At the DFT (PBEsol) level, Sr2Ag2PSb (P-6m2) (+4.5% biaxial strain in the (10-10) plane, other dimensions held) shows a mean distance to the nearest neighbour of 2.875 Å, a shortest distance from Sr to its first shell of neighbours of 3.311 Å and a longest distance from Sr to its first shell of neighbours of 3.577 Å.

At the DFT (r2SCAN) level, Y$_6$NbS$_{12}$ (R-3, no. 148) shows a density of states within about 0.4 eV of the Fermi level of 0.492 states/eV per atom.

At the DFT (r2SCAN) level, W6PtAl (Pm-3) shows a density of 17.65 g/cm³, a mean distance to the nearest neighbour of 2.545 Å, a lattice constant a of 4.995 Å and a mean distance from the W site to its 14 nearest neighbours of 2.903 Å.

According to optB86b-vdW, IrPtRh$_4$Ni$_2$Al$_8$ (Imm2, no. 44) (remark: doubtful: it includes the strain energy of another functional's geometry) has a formation energy of -0.90 eV/atom.

In the lab, unstrained Bi2Se3 (tetradymite, R-3m) shows a band gap of 0.27 eV (298 K). According to r2SCAN0, orthorhombic Bi2Se3 (Pnma) (+1.5% uniaxial strain along [010], other dimensions held) has a computed smallest direct gap of 2.344 eV.

According to hybrid DFT (HSE06), Ni$_7$Ga$_3$ (C2/m, no. 12) has a density of states within about 0.2 eV of the Fermi level of 0.288 states/eV per atom.

According to rev-vdW-DF2, 1T-tin(IV) selenide (P-3m1, no. 164) (-0.75% (10-10) biaxial strain) has an energy relative to the unstrained cell of 0.709 meV/atom and a mean in-plane stress, positive in tension of -0.545 GPa.

As measured, Al2Se3 (Cc) at ambient pressure has a volume of 24.63 Å³/atom (diffraction). At the PET-MAD-S 1.6 (machine-learned potential) level, aluminium selenide (Pna2$_1$, no. 33) (pressurized to 1.5 GPa) shows a volume of 21.3 Å³/atom.

According to BEEF-vdW, LaRhGa (P-62m, no. 189) has a volume of 21.5 Å³/atom.

According to HSE12, TaNi$_2$B$_4$ (Immm, no. 71) has a computed band gap of 0.00 eV.

At the DFT-LDA level, Mg$_4$S$_2$SeTe (I-42m, no. 121) (remark: doubtful) shows a hole mass (harmonic mean over directions) of 0.899 m_e.

At the DFT (r2SCAN) level, V$_2$Au$_3$Zn (P4/mmm, no. 123) shows a density of states within about 0.4 eV of the Fermi level of 0.623 states/eV per atom and a largest spin moment on one atom of 2.015 μB.